DFT results

Crystal  Space group  Case  Functional  Remark  Result  experiment
NaCl-type gallium phosphide  -  -  revPBE  -  density of electronic states g(E) within roughly 0.2 eV on either side of the Fermi level 0.528 states/eV per atom; average Fermi velocity 8.120 10⁵ m/s  -
CuPt-ordered GaP0.5As0.5  R3m, no. 160  biaxially strained by +2.25% in the (0001) plane  GFN1-xTB (tight binding)  without LO-TO splitting  highest phonon wavenumber at q = 0 (without LO–TO splitting) 301 1/cm  -
CdI2-type hafnium diselenide  -  -  PBE+D3(BJ)  -  C33 46.73 GPa; C44 14.35 GPa; Poisson's ratio νH in the Hill approximation 0.205  -
wurtzite ZnO  P63mc  -  DFT (PBE)  -  cell length a 3.287 Å; lattice parameter c 5.306 Å; density 5.444 g/cm³; ⟨dNN⟩ 2.003 Å; minimum first-shell distance around Zn 2.003 Å; distance from Zn to its farthest first-shell neighbor 2.011 Å  a = 3.249, c = 5.207 Å (wurtzite, 298 K, natural zincite), density = 5.7 g/cm³ (hexagonal, 293 K)
tetragonal ordered Ge0.1Si0.9  I-4m2, no. 119  under uniaxial strain of +0.8% in the [100] direction  Tersoff (force field)  -  total energy per atom referenced to zero strain 0.568 meV atom⁻¹; uniaxial stress (tension positive) 1.125 GPa  -
trigonal ZrTa2N3  P-3m1, no. 164  -  PET-OMAD-S (machine-learned potential)  -  incompressibility 289 GPa  -
rhombohedral ordered W0.5Mo0.5  R-3m, no. 166  -  DFT (PBE)  -  formation energy per atom 0.4 eV atom⁻¹  -
orthorhombic Ga2AlAs3  Imm2, no. 44  biaxially strained by +1% in the (001) plane  PET-OMAD-S+D3(BJ) (machine-learned potential)  without LO-TO splitting  highest phonon wavenumber at q = 0 (without LO–TO splitting) 356 1/cm  -
trigonal CdZnSSe  P3m1, no. 156  -  DFT (PBEsol)  without LO-TO splitting  highest phonon wavenumber at q = 0 (without LO–TO splitting) 278 1/cm  -
Li2TiMoO6  Pmm2  -  CHGNet 0.3.0 (machine-learned potential)  doubtful: it relaxed to a cell whose proportions differ from the given one's by over 8%  Hill-averaged shear modulus GH 42.23 GPa; VRH Young's modulus 107.8 GPa; Poisson's ratio νH in the Hill approximation 0.276; longitudinal sound velocity vl (polycrystalline) 6.314 km/s; S-wave velocity of the polycrystalline material 3.510 km/s; elastic Debye temperature θD 504.3 K  -
trigonal SrGeP2  P3m1, no. 156  -  PET-OMat-S (machine-learned potential)  -  formation energy per atom -0.2 eV atom⁻¹  -
monoclinic Sb2S3 (antimony sulfide)  C2/m, no. 12  -  MACE-MPA-0+D3(BJ) (machine-learned potential)  -  cell volume per atom 24 Å³ per atom  Sb2S3 (Pnma): volume = 24.38 Å³/atom (293 K, diffraction)
rhombohedral Fe2Pt3  R-3m, no. 166  biaxially strained by -1.5% in the (0001) plane  optB88-vdW  -  density of electronic states g(E) within roughly 0.2 eV on either side of the Fermi level 1.085 states/eV per atom; degree of spin polarisation around EF -28.74 %; maximum local spin moment 2.774 μ_B  -
Pu2C3-type yttrium sesquicarbide  -  -  r2SCAN meta-GGA  -  density of electronic states g(E) within roughly 0.4 eV on either side of the Fermi level 0.333 states/eV per atom  -
cubic cesium lead chloride  -  -  RPBE  -  Poisson's ratio νH in the Hill approximation 0.297; longitudinal sound velocity vl (polycrystalline) 2.866 km/s; S-wave velocity of the polycrystalline material 1.541 km/s; elastic Debye temperature θD 149.5 K  Poisson's ratio = 0.373 (cubic perovskite, single crystal, 323 K, isotropic Hill average from single-crystal elastic constants, ultrasonic pulse), longitudinal speed of sound = 2.594 km/s (cubic perovskite, single crystal, 323 K, isotropic Hill average from single-crystal elastic constants, ultrasonic pulse), transverse speed of sound = 1.166 km/s (cubic perovskite, 323 K, isotropic Hill average from single-crystal constants, pulse ultrasonic elastic constants), Debye temperature = 119 K (cubic perovskite, 323 K, from elastic constants, from Hill average velocities, pulse ultrasonic elastic constants)
trigonal SnPtSe4  P-3m1, no. 164  biaxially strained by +0.75% in the (0001) plane  rVV10  -  cell volume per atom 24 Å³ per atom  -